formula & space group & case & observed & functional & remark & result \\
\hline
SiS$_2$ & - & atomically thin sheet, in the GeS$_2$ lattice & - & revPBE+D3(BJ) & - & conduction-band effective mass 0.31 m0 \\
rock-salt SrO & Fm-3m & - & highest zone-centre phonon 224 cm⁻¹ & rigid-ion Morse (force field) & without LO-TO splitting & maximum zone-center phonon frequency (no LO-TO splitting) 298 cm-1 \\
RbC$_8$ & P6/mmm, hexagonal & (0001) plane strained biaxially by +3%, remaining dimensions unchanged & - & CHGNet 0.3.0 (machine-learned potential) & doubtful: it relaxed to a cell whose proportions differ from the given one's by over 8% & strain energy per atom 40.65 meV per atom; average in-plane stress (tensile positive) 15.73 GPa \\
InN & - & - & volume 15.39 Å³/atom (diffraction) & PET-OMAD-S (machine-learned potential) & - & volume per atom 15.5 A^3/atom \\
HfTiV2O8 & Cm & - & - & DFT-PBEsol & - & density of states N(E) averaged over approximately E$_F$ ± 0.4 eV 0.270 states/eV per atom; spin polarization P close to the Fermi level 89.41 %; highest spin magnetic moment among all atomic sites 0.776 Bohr magnetons \\
TaSbO$_5$ & Amm2, orthorhombic & -2.4% strain applied along the [010] axis & - & DFT-PBEsol & - & conduction-band effective mass 0.48 m0 \\
ordered Ta$_{0.5}$Nb$_{0.5}$Cr$_2$ & F$\bar{4}$3m, cubic & (001) biaxial strain, ε = -2% & - & DFT-PBEsol & - & crystal density 10.09 g cm⁻³; average distance from each atom to its closest neighbor 2.517 Å; minimum first-shell coordination distance d$_{min}$ of Nb 2.798 Å; maximum distance from Nb to its first-shell neighbors 2.955 Å; strain component in the direction normal to (001) 2.388 % \\
Cd$_3$SeTe$_2$ & P$\bar{3}$m1, trigonal & - & - & DFT-r2SCAN & - & density of states N(E) averaged over approximately E$_F$ ± 0.2 eV 0.237 states/eV per atom \\
ordered Mg$_{0.25}$Zn$_{0.75}$O & Amm2, orthorhombic & (010) biaxial strain, ε = -1.2% & Mg0.25Zn0.75O (alloy, P63mc): band gap 3.83 eV (film, optical absorption) & DFT-PBEsol & - & computed energy band gap 1.20 eV \\
CoTiAl$_2$ & R3m, rhombohedral & - & - & DFT-PBEsol & - & (ρλ)_ab 11.31 10⁻¹⁶ Ω m²; ρλ figure of merit for c-axis transport 11.29 10⁻¹⁶ Ω m² \\
Sb$_2$Te$_3$ & R$\bar{3}$m, rhombohedral & - & - & PET-MAD-S 1.6+D3(BJ) (machine-learned potential) & - & lowest zone-center optical phonon frequency (negative if imaginary) 51.62 cm-1 \\
FeMnSSe & R3m, rhombohedral & (10$\bar{1}$0) plane strained biaxially by +2.4%, remaining dimensions unchanged & - & DFT-PBEsol & - & Fermi-surface average of v$_F$ 2.902 10⁵ m/s; highest spin magnetic moment among all atomic sites 3.436 Bohr magnetons; strain energy per atom 13.63 meV per atom; average in-plane stress (tensile positive) 5.912 GPa \\
NaCl-type YTe & - & - & - & DFT-PBE & - & C44 7.26 GPa \\
Ca4Mg7Zn & Amm2 & +2% biaxial strain in the (001) plane & - & DFT-PBEsol & - & a-axis lattice constant 9.903 Å; b lattice parameter 6.280 Å; c lattice constant 10.45 Å; crystal density 2.022 g cm⁻³; average distance from each atom to its closest neighbor 3.146 Å; minimum first-shell coordination distance d$_{min}$ of Zn 2.944 Å \\
RbAu$_3$PI & P3m1, trigonal & - & - & MACE-MPA-0 (machine-learned potential) & - & volume per atom 35.4 A^3/atom \\
21R-SiC & R3m, rhombohedral & - & SiC (phase not stated): electron mass 0.6 m_e (mean value) & GFN1-xTB (tight binding) & - & conduction-band effective mass 0.57 m0 \\
ordered WS$_{1.5}$Te$_{0.5}$ & Imm2, orthorhombic & (010) biaxial strain, ε = -1.2% & - & MACE-MPA-0+D3(BJ) (machine-learned potential) & - & volume per atom 19.3 A^3/atom \\
NaAsF$_4$ & R$\bar{3}$m, rhombohedral & - & - & DFT-PBE & - & C13 35.64 GPa; C33 74.24 GPa; C44 28.57 GPa \\
BaTiO$_3$ & P6$_3$/mmc, hexagonal & - & BaTiO3 (R3m): volume 12.84 Å³/atom (diffraction) & SevenNet-0 (machine-learned potential) & - & volume per atom 15.4 A^3/atom \\
ordered PbSn$_2$S$_{1.5}$Se$_{1.5}$ & P2/m, monoclinic & (001) biaxial strain, ε = +0.8% & - & DFT-PBE & - & volume per atom 27.7 A^3/atom \\
w-BN & P63mc & +1% biaxial strain in the (10-10) plane & - & DFT-PBE & - & lowest zone-center optical phonon frequency (negative if imaginary) 469.1 cm-1 \\
WZrS$_4$ & C2, monoclinic & - & - & MS2 & doubtful: it includes the strain energy of another functional's geometry & ΔH$_f$ -0.62 eV per atom \\
Li$_3$Cd & Fm$\bar{3}$m, cubic & [111] axis strained by +1.5%, remaining dimensions unchanged & - & DFT-PBEsol & - & average distance from each atom to its closest neighbor 2.847 Å; minimum first-shell coordination distance d$_{min}$ of Li 2.847 Å; maximum distance from Li to its first-shell neighbors 2.889 Å \\
vacancy-ordered double perovskite Cs2PtCl6 & - & - & a = 10.19 Å (cubic, powder X-ray diffraction), density 4.197 g/cm³ & DFT-PBEsol & - & a-axis lattice constant 10.21 Å; crystal density 4.208 g cm⁻³; average distance from each atom to its closest neighbor 2.611 Å \\